CdHgSeTe in P3m1, trigonal by WC => atomic volume 31.4 A^3/atom
Mg2TeS in Cm, monoclinic by PET-OMat-S (machine-learned potential) => atomic volume 28.2 A^3/atom
Cs4SeS4 in P-43m, cubic, +4.5% biaxial strain in the (111) plane by PBEsol+D3(BJ) => atomic volume 36.1 A^3/atom
Pb2ZrSnO6 in Pmm2, orthorhombic by PBE => atomic volume 14.5 A^3/atom
rock-salt TaC in Fm-3m, +0.75% uniaxial strain along [111] by PBE => atomic volume 11.1 A^3/atom [experimental value: unstrained TaC (Fm-3m): volume 11.04 Å³/atom (diffraction)]
FeNi3Si2 in P-3m1, trigonal by PBE => atomic volume 11.0 A^3/atom
MgO in Fm-3m, cubic by optB88-vdW => atomic volume 9.7 A^3/atom [experimental value: volume 9.35 Å³/atom (300 K, diffraction)]
CoMo in Pm-3m by PBE => atomic volume 13.5 A^3/atom
CSi7 in R3, -1% uniaxial strain along [11-20] by GFN1-xTB (tight binding) => atomic volume 17.3 A^3/atom
Hg2AuBi in F-43m, cubic by r2SCAN => atomic volume 24.1 A^3/atom
Fe6PtPd5 in P4/mmm, tetragonal, -2.4% uniaxial strain along [100] by PBE => atomic volume 13.7 A^3/atom
LiNaClBr in R3m, rhombohedral, +1.5% biaxial strain in the (0001) plane by PET-OMat-S (machine-learned potential) => atomic volume 22.5 A^3/atom